Q: What does DFT (r2SCAN) give for Cd₅SeS₄ (I4̄, tetragonal)?
A: The K0 is 59 GPa.

Q: What does r2SCAN+rVV10 give for Sr2SnBi2 (Immm)?
A: The second-largest principal plasma energy ħω_p as a fraction of the largest is 0.67, the solar absorption efficiency of a flat surface is 51 %, the daylight transmittance at a film thickness of 10 nm is 35 %, the quasi-static Q_LSPR (−ε1/ε2) at 1550 nm is 0.03, the 1550 nm reflectivity is 48 % and the ΔR between polarizations at 1550 nm is 43 points.

Task: estimate the r2SCAN, with independent particles result for CaAg3Ga2 (P6/mmm).
Answer: extinction coefficient κ of the film at a wavelength of 365 nm 2.02 and Re(ñ) of the film at 365 nm 1.08

Q: What does r2SCAN+rVV10 give for Ba2GeTe2S2 (P21/m)?
A: The cell volume per atom is 31.8 Å3/atom.

Q: What does r2SCAN with the coupling to phonons give for HfCu4Cd (F-43m)?
A: The linear specific heat coefficient at the r2SCAN level is 1.88 mJ/(mol K²).

Task: estimate the rev-vdW-DF2 result for LiBO2 (I-42d).
Answer: cell volume per atom 7.2 Å3/atom
Experimentally, LiBO2 (P21/c) has a volume of 9.26 Å³/atom (diffraction).

Q: What does r2SCAN+rVV10 give for the strontium vanadium oxide Sr₃V₂O₈ (R3̄m, rhombohedral)?
A: The total magnetic moment per atom is 0.00 μB per atom.

Task: estimate the r2SCAN+U result for the nickel titanium oxide Ni₂TiO₄ (Fd3̄m, cubic).
Answer: maximum local moment m_max 1.69 μB, saturation magnetization 0.64 T and energetic preference for ferromagnetism over the lowest-lying alternative ordering 1 meV per magnetic atom

Task: estimate the DFT (r2SCAN) result for In₃AsS₂ (Immm, orthorhombic).
Answer: total magnetic moment per atom 0.00 μB per atom

Task: estimate the DFT (r2SCAN) result for wurtzite GaN (P63mc).
Answer: ρ_calc 6.09 g/cm^3, decomposition energy ΔEd (compound minus competing phases) -625 meV/atom and cohesive energy of the solid 4.44 eV/atom
In the lab, it shows a density of 6.1 g/cm³ (wurtzite, 300 K) and a cohesive energy of 204.8 kcal/mol, or 4.44 eV per atom.

Task: estimate the DFT (r2SCAN) result for LaCuOSe (P4/nmm, tetragonal).
Answer: K0 83 GPa

Q: What does DFT (r2SCAN) give for the La-Zr-Pd compound La₃ZrPd₁₂ (Im3̄m, cubic)?
A: The E_f is -0.82 eV/atom.

Task: estimate the DFT (r2SCAN) result for the (101) facet of scandium titanium nitride Sc₃Ti₂N₄ (C2/m, monoclinic).
Answer: surface energy σ 1.70 J/m²

Q: What does DFT (r2SCAN) give for the (0001) facet of manganese aluminum silicide MnAl₂Si (P6₃/mmc, hexagonal)?
A: The surface energy σ is 1.57 J/m².

Q: What does r2SCAN+rVV10 give for C36 MgNi₂ (P6₃/mmc, hexagonal) (wavelength: 1000, thickness: 10)?
A: The plasma energy (minimum over polarisation directions) is 2.27 eV, the second-largest principal plasma energy ħω_p as a fraction of the largest is 1, the 1000 nm reflectivity is 72 %, the quasi-static Q_LSPR (−ε1/ε2) at 1000 nm is 0.50, the lightness in CIE L*a*b* colour space is 83 and the a* (+ red, − green) is 0.00.

Q: What does hybrid DFT (HSE06) give for AuSbS (Pca2₁, orthorhombic)?
A: The calculated smallest valence-to-conduction band separation at the same k-point is 1.14 eV.